Calculated properties

1. Cu2HgSnSeTe3 (Cm), S_Se, sublattice concentration 1/4: r2SCAN substitutional energy -0.04 eV
2. Mg5P8 (C2/m), Mg_P× (site 1 of 3), supercell size: 26 atoms, chemical potential limit: P-rich: LDA (remark: doubtful: it includes the strain energy of another functional's geometry) E_f 3.51 eV
3. FeCo5(110) surface (P4/mmm), 10.4 Å thick: HSE06 largest on-site spin moment 3.337 μ_B
4. YbCoO3 (Pnma): r2SCAN V/N 9.9 Å^3/atom [measured: volume 10.06 Å³/atom (diffraction)]
5. Sr2Ca2SbBiO (I4mm), (100) surface, 11.9 Å film: r2SCAN work function Φ 3.09 eV
6. InAuNiSn (P3m1): r2SCAN cell length a 4.148 Å, unit-cell edge length c 15.75 Å
7. GeSiO4 (Pmmm), F substituting for O (next to 3 Ge), 1 in 32: r2SCAN+rVV10 calculated widest gap in the density of states around EF 3.372 eV, calculated HOMO-LUMO energy gap ΔEHL 0.000 eV
8. HfNbCS (P-6m2), Ti_Nb, sublattice concentration 1/8: rev-vdW-DF2 (remark: doubtful: it includes the strain energy of another functional's geometry) substitutional energy -0.93 eV
9. SnAu2F8 (P-1), sheet, 1 layer: vdW-DF-cx IP 8.91 eV
10. PtAuAg10 (Cm): vdW-DF (remark: doubtful: it includes the strain energy of another functional's geometry) formation energy from the elements 0.10 eV per atom
11. Ba2Cu2O3 (C2/m), (100) surface, 12.9 Å film: SG4 surface energy 0.47 J/m2
12. Ba2CuGa7 (P4mm): r2SCAN (remark: doubtful) mean density of states in a window of roughly ±0.4 eV centred on EF 0.331 states/eV per atom
13. Ba2InO4(100) surface (I4/mmm), 10.5 Å thick: r2SCAN calculated bandgap energy 0.00 eV
14. TaW2Mo8 (C2/m), (100) surface, 11.2 Å film: r2SCAN+SOC mean density of states in a window of roughly ±0.2 eV centred on EF 0.701 states/eV per atom
15. InGaAs2 (Pmc21): r2SCAN+D3(BJ) V/N 25.1 Å^3/atom
16. Sc6Cu5Zn (Cmmm), W substituting for Sc (next to 7 Cu, 6 Sc and 1 Zn), 1 in 18: r2SCAN+SOC mean density of states in a window of roughly ±0.4 eV centred on EF 0.751 states/eV per atom
17. Al5Sb3Se3 (Pmm2), Si substituting for Al (next to 3 Sb and 1 Se), 5% Si: r2SCAN cell length a 4.195 Å, unit-cell parameter b 12.44 Å, unit-cell edge length c 5.976 Å, average nearest-neighbor distance at the 4-coordinate dopant site 2.542 Å, lattice volume change on a per-atom basis -0.260 %
18. Fe2MnGeN (I4/mcm): r2SCAN (remark: not the ground state; doubtful; without LO-TO splitting) highest phonon wavenumber at q = 0 (without LO–TO splitting) 604 cm-1
19. PbCd3Se2Te2(010) surface (Amm2), 10.1 Å thick: MS-PBEl conduction band minimum below the vacuum level 3.47 eV
20. ZrIr2Si (Cmcm), (001) surface, 10.3 Å film: PBEsol mean density of states in a window of roughly ±0.2 eV centred on EF 0.643 states/eV per atom
21. Ti3Ru2Rh (P4/mmm): SOGGA V/N 14.1 Å^3/atom
22. Ag12CuIn3 (P4/mmm), V_Ag× (site 2 of 5), cell size N_atoms = 32: r2SCAN average outward breathing displacement of the defect's nearest neighbours -0.025 Å, largest displacement magnitude among host-lattice atoms 0.042 Å
23. TiMnRhSn (F-43m), Rh_Mn×, cell size N_atoms = 32: HSE06 (remark: doubtful) total spin moment ms of the cell 2 μ_B, largest on-site spin moment 0.801 μ_B
24. RuRh5Pd2 (I4/mmm), V_Ru×, 32-site supercell, all Δμ = 0 relative to the elemental phases: LDA (remark: doubtful: it includes the strain energy of another functional's geometry) E_f 2.45 eV